DFT results

Calculations on ReIrCu₂N₆ (R3̄) with GGA-PBEsol yield a theoretical band gap of 0.0 eV. Calculations on a two-dimensional (2D) nanosheet of W₂MoS₆ (uniaxially strained by +2.4% along a shortest lattice vector) with HSE03 yield a theoretical band gap of 2.1 eV. With DFT-LDA, we obtain for CsGaO2 (Fd-3m) (at 5 GPa) a theoretical band gap of 3.2 eV. Calculations on zinc-blende GaAs (F4̄3m) with HSE06+D3(BJ) yield a theoretical band gap of 1.4 eV. In the lab, it shows a band gap of 1.42 eV (zincblende, 300 K, spectroscopic ellipsometry). Calculations on HfTiO₄ (P4̄m2) (fixed HfZrO₄ cell) with PBE+U yield a theoretical band gap of 2.5 eV. As measured, HfTiO4 (orthorhombic, Pbcn) has an optical gap of 3.42 eV (nanostructure, nanocrystalline sputtered film, allowed indirect transition, optical transmission). Calculations on Sc3InAl2N6 (P4mm) (-0.8% biaxial strain in the (001) plane) with rSCAN yield a theoretical band gap of 0.8 eV. With HSE03, we obtain for Ge₉Si₇ (Cm) a theoretical band gap of 0.9 eV. With AM05, we obtain for LiCa2LaTi4O12 (I4/mmm) a theoretical band gap of 1.9 eV.